DFT results

[PBEsol] TaN (space group P63/mmc, #194), -1.5% biaxial strain in the (11-20) plane: density of electronic states g(E) within roughly 0.2 eV on either side of the Fermi level = 0.165 states/eV per atom, Fermi-surface average of v_F = 4.502 10⁵ m/s
[GW (G₀W₀@PBE)] wurtzite GaP (space group P63mc, #186), +1% uniaxial strain along [11-20], other dimensions held: calculated direct band gap = 2.043 eV; vs experimental value: GaP (P63mc): band gap = 2.19 eV (nanostructure, film, 10 K, photoluminescence excitation)